Calculated properties

Li2SiB2O6 [Fdd2] by HSE06 hybrid DFT => calculated E_g^dir 8.52 eV
trigonal stannous bromide (SnBr₂) [P3̄m1] by r²SCAN+rVV10 => calculated E_g^dir 2.24 eV; vs expt.: SnBr2 (Pnma): band gap = 3.4 eV (powder, 300 K, diffuse reflectance)
trigonal KBiTi₂O₆ [P3] by HSE06 hybrid DFT => calculated E_g^dir 4.82 eV, theoretical density 4.45 g/cm³; vs expt.: K0.5Bi0.5TiO3 (alloy, P4mm): optical gap = 3.01 eV (ceramic, direct, UV-visible); K0.5Bi0.5TiO3 (alloy, tetragonal, P4mm): density = 5.77 g/cm³ (ceramic, 298 K, X-ray density, powder XRD Rietveld)
tetragonal KCuI₂ [I4/mcm] by HSE06 hybrid DFT => calculated E_g^dir 3.76 eV
trigonal Cs₂PbF₆ [P3̄m1] by HSE06 hybrid DFT => calculated E_g^dir 5.94 eV, theoretical density 5.20 g/cm³, ΔE vs. competing phases -57 meV/atom
hexagonal LiTcN₂ [P6₃/mmc] by HSE06 hybrid DFT => calculated E_g^dir 2.64 eV
hexagonal LiMgGa₃As₄ [P6₃mc] by HSE06+D3 => calculated E_g^dir 1.38 eV, theoretical density 4.77 g/cm³, ΔE vs. competing phases 79 meV/atom
Li4BeP2 [R3m] by HSE06 hybrid DFT => calculated E_g^dir 2.79 eV, theoretical density 1.82 g/cm³